Compound; Space group; Theory; Result; experiment
Heusler Co₂FeSi; -; PBE; a-axis length 5.626 Å; a = 5.64 Å (298 K)
L12 TaRh3; Pm-3m; HSEsol; a-axis length 3.821 Å; a = 3.86 Å
tetragonal Na₃S₄Sb; P-42₁c; vdW-DF2; "a-axis length 7.283 Å; cell length c 7.551 Å"; a = 7.16, c = 7.291 Å (tetragonal, powder, structural analysis from earlier work)
black orthorhombic CsI₃Pb; -; revPBE; "a-axis length 9.237 Å; b 12.903 Å; cell length c 9.007 Å"; a = 10.455, b = 4.801, c = 17.773 Å (powder X-ray diffraction, on the paper's own axes)
antifluorite BBe₂; Fm-3m; RPBE; a-axis length 4.603 Å; a = 4.661 Å (fluorite type)
Heusler Mn2VAl; Fm-3m; rev-vdW-DF2; a-axis length 5.774 Å; a = 5.897 Å (L2_1 Heusler, polycrystal, 298 K, annealed, X-ray diffraction)
rock-salt LiBr; Fm-3m; vdW-DF3-opt2; a-axis length 5.431 Å; a = 5.501 Å (298 K)
Bi3FeMo2O12; C2/c; r2SCAN; "a-axis length 16.935 Å; b 11.666 Å; cell length c 5.282 Å; ∠(a, c) 107.51 degrees"; -
AsS₂Tl; P2₁/c; PBE; "a-axis length 6.322 Å; b 11.655 Å; cell length c 13.087 Å; ∠(a, c) 105.76 degrees"; -
RbSe₂Tb; R-3m; RPBE; "a-axis length 4.320 Å; cell length c 24.428 Å"; a = 4.22, c = 23.631 Å (153 K, diffraction)
alpha-GeTe; R3m; r2SCANh; "a-axis length 4.172 Å; cell length c 11.194 Å"; a = 4.173, c = 10.691 Å (300 K, diffraction)
CaO₆Sr₂W; P2₁/c; r2SCAN+rVV10; "a-axis length 5.744 Å; b 5.851 Å; cell length c 9.994 Å; ∠(a, c) 125.24 degrees"; a = 5.77, b = 5.854 Å (powder X-ray diffraction, on the paper's own axes)
A15 AuNb₃; -; PBE0; a-axis length 5.207 Å; a = 5.198 Å (diffraction)
cubic BSb; -; optB88-vdW; a-axis length 5.279 Å; -
VCo3; P63/mmc; HSEsol; "a-axis length 5.064 Å; cell length c 12.755 Å"; a = 5.032, c = 12.27 Å (diffraction)
BaGa4Se7; Pc; vdW-DF3-opt2; "a-axis length 7.672 Å; b 6.547 Å; cell length c 14.718 Å; ∠(a, c) 121.18 degrees"; a = 7.625, b = 6.511, c = 14.702 Å (X-ray diffraction, on the paper's own axes)
orthorhombic C₃Cr₇; -; r2SCAN+rVV10; "a-axis length 4.482 Å; b 6.924 Å; cell length c 11.921 Å"; a = 4.526, b = 7.01, c = 12.142 Å (diffraction, on the paper's own axes)
Ba₂InTe₅Y; Cmc2₁; LDA; "a-axis length 4.465 Å; b 19.747 Å; cell length c 13.778 Å"; a = 4.514, b = 20.087, c = 14.093 Å (153 K, X-ray diffraction, on the paper's own axes)
As₂Cd₄I₃; Pa-3; PBEsol; a-axis length 12.963 Å; a = 12.993 Å (single crystal, X-ray diffraction)
diamond-cubic Ge; -; HSE06+D3; a-axis length 5.619 Å; a = 5.66 Å (diamond)
AuSi₃Sr; I4mm; rVV10; "a-axis length 4.497 Å; cell length c 9.982 Å"; a = 4.409, c = 9.947 Å
hetaerolite (Mn₂O₄Zn); -; SCAN; "a-axis length 5.694 Å; cell length c 9.222 Å"; a = 5.75, c = 9.17 Å (hetaerolite)
As₂Zn₃; P4₂/nmc; HSEsol; "a-axis length 8.285 Å; cell length c 11.650 Å"; a = 8.32, c = 11.76 Å (Zn3P2 type)
Cu₂S₄SnZn; I-4; BLYP; "a-axis length 5.591 Å; cell length c 11.168 Å"; a = 5.434, c = 10.838 Å (single crystal, off-stoichiometric, Cu/(Zn+Sn)=0.99, Zn/Sn=0.90)